Formula; Symmetry; Method; Atomic volume [Å^3/atom]; lab value
hexagonal BaZnSi; P6_3/mmc, #194; r2SCAN; 27; volume = 26.90 Å³/atom (diffraction)
tetragonal Dy2InGe2; P4/mbm, #127; r2SCAN; 22; volume = 22.20 Å³/atom (120 K, diffraction)
orthorhombic ordered NiSn0.25Ge0.75; Imm2, #44; r2SCAN; 14; -
trigonal Cu2GaAlO4; P-3m1, #164; r2SCAN; 10; -
tetragonal Zn3BeSe4; I-42m, #121; HSE06; 21; -
Mg2B; P-3m1; r2SCAN; 16; -
C5N4; I-4; r2SCAN; 6; -
monoclinic AgZnGaS3; Cm, #8; r2SCAN+rVV10; 21; -
InAlO2; R-3m; r2SCAN+rVV10; 12; -
Ba4Ta2O9; P321; HSE06; 17; Ba4Ta2O9 (P63/m): volume = 17.83 Å³/atom (diffraction)
diopside (CaMgSi2O6); C2/c; HSE06; 11; volume = 10.93 Å³/atom (10 K, diffraction)
Cu2VO5; C2/m; r2SCAN+U; 13; -